First-principles data

Bi₂STe₂, isolated sheet by PBE → electron affinity 3.67 eV
cubic lead(II) chloride [#225] by r2SCAN → lattice constant a 7.001 Å
monoclinic AlBGaP₃ [#6] by SevenNet-0+D3(BJ) (machine-learned potential) → volume 16.9 Å³ per atom
orthorhombic MoW₂ [#65] by PBEsol → density of states within about 0.2 eV of the Fermi level 0.528 states/eV per atom
hexagonal MoSeTe [#186], isolated sheet, 3 layers by rev-vdW-DF2 (remark: doubtful: the gap is so narrow that the bands may be inverted) → hole mass (harmonic mean over directions) 1.714 m_e
orthorhombic titanium orthosilicate [#65] by HSE06 → calculated smallest direct gap 2.606 eV
monoclinic AsCd₂P₃Sn₂ [#5], Se at the P position (Se(P)) (site 1 of 2), 8.33% Se by r2SCAN → lattice constant a 13.21 Å, lattice constant b 6.012 Å, lattice constant c 6.004 Å, mean distance from the doped site to its 4 nearest neighbours 2.726 Å, change in volume per atom 1.635 %
NaLiCuW2O8 [P1] by SevenNet-0 (machine-learned potential) → volume 12.1 Å³ per atom
trigonal MgO₄Zn₃ [#156], Li at the Mg position (Li(Mg)) (site 1 of 2), 16.7% Li by PBEsol (remark: doubtful) → net spin moment of the cell 0.347 μB, largest spin moment on one atom 0.030 μB
ZrSSe [P-3m1], sheet, 2 layers by revPBE → calculated band gap 0.62 eV [measured: ZrSSe (P-3m1): band gap = 1.46 eV (single crystal, n-type, approximate)]
IrPt [Pmmn], Au substituting for Pt, 1 in 16 by PBEsol → substitution energy 0.73 eV
trigonal AuLi₂Mg₃ (101̄0) [#164], 4.0 Å film by PBEsol → mean distance to the nearest neighbour 2.794 Å, distance between the film's outermost nuclei 3.573 Å, shortest distance between two atoms 2.778 Å
θ-aluminum oxide [#12] by r2SCAN → volume 9.4 Å³ per atom [measured: volume = 9.37 Å³/atom (diffraction)]
spinel zinc gallate, neutral Zn vacancy (V(Zn)), 28-atom cell by WC → net spin moment of the cell 2 μB, largest spin moment on one atom 0.475 μB
CuSn3O4 [P4mm], Sb substituting for Sn (site 1 of 3), 1 in 12 by vdW-DF → density of states within about 0.4 eV of the Fermi level 0.123 states/eV per atom
rhombohedral AgCu₆KO₄ [#166] by mBJ → hole mass (harmonic mean over directions) 0.935 m_e
RhCoAl2 [P4/mmm], (110) surface, 4.2 Å film by PBE → work function 4.68 eV
tetragonal GeS₄Sn [#82] by PBE+D3(BJ) → mean electron effective mass 0.36 electron masses
SiGeO4 [Cmmm] by revPBE → calculated smallest direct gap 2.678 eV
naquite (iron monosilicide), neutral Fe vacancy (V(Fe)), 32-atom cell by PBEsol → net spin moment of the cell 2.001 μB, largest spin moment on one atom 0.518 μB
Li2ZnCdAs2 [P-4m2] by PET-OMAD-S (machine-learned potential) → shear modulus (Hill average) 34.98 GPa, Young's modulus (Hill average) 86.18 GPa, energy of mixing from LiCdAs and LiZnAs in the F-43m structure 6.827 meV/atom, Poisson's ratio (Hill average) 0.232, longitudinal speed of sound in a polycrystal 4.431 km/s, transverse speed of sound in a polycrystal 2.619 km/s
monoclinic CaH₄Mg [#11], neutral H vacancy (V(H)) (site 3 of 4), 24-atom cell by r2SCAN → net spin moment of the cell 1 μB, largest spin moment on one atom 0.059 μB
BPS4 [I222], neutral P vacancy, under +2.4% of biaxial strain in the (001) plane, 36-atom cell by r2SCAN+D3(BJ) → net spin moment of the cell 1 μB, largest spin moment on one atom 0.142 μB
Sn3GeO8 [Pmmm], neutral Sn vacancy (site 1 of 3), 24-atom cell, from the pure elements by MACE-MPA-0 (machine-learned potential) → formation energy 11.47 eV
monoclinic C₆HfNb₃Ti₂ [#12] by PBEsol → calculated band gap 0.00 eV
orthorhombic Mo₂SSe₃ [#44], neutral Mo vacancy (V(Mo)) (next to 4 S and 2 Se), 24-atom cell, from the pure elements by r2SCAN (remark: doubtful: it includes the strain energy of another functional's geometry) → formation energy 6.28 eV
hexagonal zinc telluride (112̄0) [#186], 8.7 Å film by rev-vdW-DF2 → ionization potential 5.53 eV [measured: ZnTe (cubic): ionisation energy = 5.76 eV (298 K, photoelectric threshold)]
Sn4S5Se3 [P3m1], sheet, 2 layers by PBE+D3(BJ) → cleavage energy 0.37 J/m²
monoclinic S₄SnV [#10], isolated sheet, 1 layer by LDA → work function 6.16 eV
ZnSiN2 [R3m], (11-20) surface, 4.6 Å film by PBE → electron affinity 4.53 eV
orthorhombic MoS₈W₃ [#44], vanadium at the W position (site 1 of 2), 1 in 6 by PBE+D3(BJ) → calculated widest gap near the Fermi level 0.720 eV, calculated gap between filled and empty levels 0.000 eV [measured: Mo0.25W0.75S2 (alloy, P63/mmc): optical gap = 1.9 eV (1 layer, reflectance contrast at room temperature)]
orthorhombic CuNa₂O₂ (010) [#71], 9.1 Å film by PBE → surface energy 0.59 J/m²